Calculated properties

* cubic MnS2 (space group Pa-3): MACE-MPA-0 (machine-learned potential) (remark: without LO-TO splitting) highest Γ-point phonon frequency 357 cm⁻¹; vs expt.: MnS2 (pyrite, Pa-3): highest zone-centre phonon 480 cm⁻¹ (powder, Raman scattering in diamond anvil cell)
* TiGeO4 (space group I41/a): DFT-PBEsol atomic volume 9 Å^3/atom
* monoclinic AlB3PNAs2 (space group Cm): DFT (r2SCAN) atomic volume 13 Å^3/atom
* monoclinic Ba2Cu2Cd2S5 (space group C2/m), uniaxial [001] strain of -2%: hybrid DFT (HSE06) calculated E_gap 2.2 eV; vs expt.: unstrained Ba2Cu2Cd2S5 (C2/m): band gap 2.21 eV (UV-vis diffuse reflectance)
* RbScSe2 (space group R-3m): DFT-PBEsol c13 25.41 GPa, c33 83.26 GPa, c44 28.06 GPa, isotropic Poisson ratio (VRH) 0.246, longitudinal wave velocity of the polycrystalline aggregate 4.184 km/s, transverse wave speed c_T in a polycrystalline solid 2.430 km/s
* monoclinic Cu2CdGeSeTe3 (space group Cm): DFT-PBEsol atomic volume 27 Å^3/atom
* orthorhombic LaIrIn2 (space group Cmcm): DFT (r2SCAN) cell length a 4.444 Å, unit-cell parameter b 10.28 Å, c-axis length 8.189 Å, D_calc 9.955 g/cc, average nearest-neighbour interatomic distance 2.840 Å, average distance between Ir and its 9 nearest neighbours 2.914 Å
* cubic WMnNiAl (space group F-43m), +3% shear deformation between [001] and [110]: DFT (r2SCAN) electronic density of states near the Fermi level (within about 0.2 eV) 1.063 states/eV per atom, ⟨v_F⟩ 2.660 10⁵ m/s, E(ε) − E(0) 4.631 meV atom⁻¹, tangential stress 3.921 GPa
* rhombohedral CsYIn2I6 (space group R3): hybrid DFT (HSE06) calculated E_gap 3.0 eV
* SnGe3 (space group Imm2): vdW-DF3-opt1 calculated E_gap 0.0 eV
* trigonal Sc2MnIr2Sn (space group P-3m1): PBEsol+DMFT largest long-lived d-shell local moment in the paramagnetic state 3.516 μB, largest instantaneous d-electron local moment 3.655 μB
* AlB4N3P2 (space group Cm): vdW-DF-cx (remark: doubtful: it includes the strain energy of another functional's geometry) formation energy from the elements -0.6 eV atom⁻¹
* hexagonal YAuGa (space group P63mc), same cell size and shape as YAuSi: DFT (r2SCAN) (remark: without LO-TO splitting) highest Γ-point phonon frequency 227 cm⁻¹
* hexagonal HfAl2 (space group P6/mmm): BLYP c13 69.73 GPa, c33 150.3 GPa, c44 59.55 GPa, isotropic Poisson ratio (VRH) 0.306, longitudinal wave velocity of the polycrystalline aggregate 4.775 km/s, transverse wave speed c_T in a polycrystalline solid 2.525 km/s
* hexagonal RuGe2Al6 (space group P-62m): rev-vdW-DF2 electronic density of states near the Fermi level (within about 0.2 eV) 0.285 states/eV per atom
* tetragonal ZnMg4Se2Te3 (space group I-4m2): DFT (r2SCAN) (remark: doubtful: two programs disagree under PBEsol) c-axis length 30.90 Å
* tetragonal Cu4ZrS4 (space group I-42m), -0.8% equibiaxial strain in (110): r2SCAN+D3(BJ) E(ε) − E(0) 1.130 meV atom⁻¹, direction-averaged in-plane stress σ_ip (positive for tension) -1.272 GPa
* Ba2MgF6 (space group I4/mmm), +1.5% biaxial strain in the (001) plane: DFT (r2SCAN) (remark: without LO-TO splitting) highest Γ-point phonon frequency 570 cm⁻¹
* TaRh2 (space group Cmcm), -3.6% biaxial strain in the (010) plane: SevenNet-l3i5 (machine-learned potential) E(ε) − E(0) 38.35 meV atom⁻¹, direction-averaged in-plane stress σ_ip (positive for tension) -12.29 GPa
* monoclinic BaSr5O2S4 (space group Cm): DFT-PBEsol atomic volume 24 Å^3/atom
* cubic Xe (space group Pm-3n): HSE06+D3 calculated smallest direct gap 7.172 eV; vs expt.: Xe (solid, Fm-3m): band gap 9.28 eV (exciton absorption spectrum)
* hexagonal BaCdOSe (space group P63mc): DFT-PBEsol static k value 12
* tetragonal Au8Sn (space group I4/mmm): DFT (r2SCAN) (remark: without LO-TO splitting) highest Γ-point phonon frequency 121 cm⁻¹
* Cu (space group Fm-3m): LAK atomic volume 12 Å^3/atom; vs expt.: volume 11.83 Å³/atom (diffraction)
* ScGaAl2N4 (space group R3m), +0.75% biaxial strain in the (0001) plane: SOGGA calculated E_gap 2.6 eV
* stannite-type Cu2CdSnTe4, uniaxial [001] strain of -1.6%: DFT (r2SCAN) E(ε) − E(0) 0.885 meV atom⁻¹, uniaxial stress (tension positive) -0.569 GPa
* Th3P4 (space group R-3m): optB86b-vdW (remark: doubtful: it relaxed to a cell whose proportions differ from the given one's by over 8%) formation energy from the elements -1.2 eV atom⁻¹; vs expt.: Th3P4 (I-43d): formation enthalpy -1.691 eV/atom (single crystal, 298 K)
* tetragonal Li2TlGaTe4 (space group I-4), uniaxial [001] strain of -1%: hybrid DFT (HSE06) calculated smallest direct gap 1.746 eV
* GaAlPSb (space group Pmm2): MS2 orientationally averaged effective hole mass (harmonic average) 0.194 m0
* rhombohedral Mg3CdTeS3 (space group R3m), +1% strain along [11-20], no Poisson relaxation: DFT-PBEsol E(ε) − E(0) 0.608 meV atom⁻¹, uniaxial stress (tension positive) 0.764 GPa
* tetragonal WRh2Cu (space group I4/mmm): hybrid DFT (HSE06) (remark: doubtful: it includes the strain energy of another functional's geometry) formation energy from the elements -0.2 eV atom⁻¹
* monoclinic Cu2Te2Se (space group C2/m), same cell size and shape as Ag2Te2Se: DFT-PBEsol (remark: without LO-TO splitting) highest Γ-point phonon frequency 130 cm⁻¹